First-principles data

## Ag2HgPbS2Se2 (#42)
r2SCAN+rVV10 results
density of states within about 0.2 eV of the Fermi level: 0.125 states/eV per atom

## AlBN2 (#8), -0.75% (001) biaxial strain
r2SCAN+rVV10 results
lowest optical phonon at the zone centre (negative if imaginary): 247.4 cm⁻¹
mean lattice thermal conductivity at 300 K: 224.1 W/(m K)
mean lattice thermal conductivity at 300 K with a single isotope of each element: 231.9 W/(m K)

## Cu4Hg2SiGeS8 (#6), +1% [100] uniaxial strain, lateral dimensions fixed
GGA-PBEsol results
lowest optical phonon at the zone centre (negative if imaginary): 33.89 cm⁻¹

## Al3PAs2 (#119)
PBEsol+D3 results
computed smallest direct gap: 1.690 eV

## Ag3Co3Se5S (#8)
GGA-PBEsol results
remark: doubtful: the cell and its end members may not have kept one structure
energy of mixing from AgCoS2 and AgCoSe2 in the R-3m structure: 4.930 meV/atom

## Al2S2Se (#109)
GGA-PBEsol results
static dielectric constant: 7.4

## La4Mg3Ga (R-3m)
HSE results
volume: 30.1 Å³/atom

## MgTe (#216), [110] axis strained uniaxially by +2.4%
LDA results
energy relative to the unstrained cell: 1.837 meV/atom
uniaxial stress, positive in tension: 0.790 GPa

## Co9Al2Ga (#71)
HSE results
remark: doubtful: the cell isn't fully relaxed
density of states within about 0.4 eV of the Fermi level: 0.340 states/eV per atom
spin polarisation near the Fermi level: -29.88 %
largest spin moment on one atom: 2.293 μB
energy of mixing from Co3Al and Co3Ga in the Fm-3m structure: 1.129 meV/atom

## RbAgTe (#187)
r²SCAN results
hole mass (harmonic mean over directions): 0.261 m_e

## KSrHgBi (#216)
HLE16 results
mean electron effective mass: 0.28 m_e

## MoPt2 (Immm), +0.8% biaxial strain in the (100) plane
PET-OMat-S (machine-learned potential) results
lowest optical phonon at the zone centre (negative if imaginary): 96.72 cm⁻¹

## 3R-AgAlO2, +0.8% (0001) biaxial strain
PET-MAD-S 1.6+D3(BJ) (machine-learned potential) results
volume: 11.0 Å³/atom
experiment: unstrained AgAlO2 (P63/mmc): volume = 11.09 Å³/atom (diffraction)

## Pb4SnS5 (#139)
LDA results
formation energy: -0.74 eV/atom

## Rb2TiCl6 (P-3m1)
RS-DDH results
computed smallest direct gap: 4.682 eV

## Ag3AuS2 (#166)
LC-ωPBE results
computed band gap: 7.10 eV

## PtAuNi2Si2 (#156)
AM05 results
density of states within about 0.2 eV of the Fermi level: 0.367 states/eV per atom

## kesterite-type Cu2ZnSnS4, +3.6% (001) biaxial strain
GGA-PBEsol results
volume: 19.9 Å³/atom
experiment: unstrained Cu2ZnSnS4 (I-4): volume = 20.02 Å³/atom (293 K, diffraction)

## KAgSnF6 (P312)
BLYP results
mean electron effective mass: 0.74 m_e

## Zn2ZrO4 (#12)
MACE-MPA-0 (machine-learned potential) results
remark: without LO-TO splitting
highest zone-center phonon frequency: 675 cm-1

## HfSnPtSe6 (P312)
r²SCAN results
remark: doubtful: it includes the strain energy of another functional's geometry
formation energy: -0.76 eV/atom

## Sn4Te3S2Se3 (Cm)
r2SCAN+D3(BJ) results
volume: 28.0 Å³/atom

## ZrCoCuZn (#216)
GGA-PBEsol results
volume: 13.9 Å³/atom

## RhIn2 (#140)
PET-MAD-S 1.6 (machine-learned potential) results
remark: doubtful
bulk modulus: 104 GPa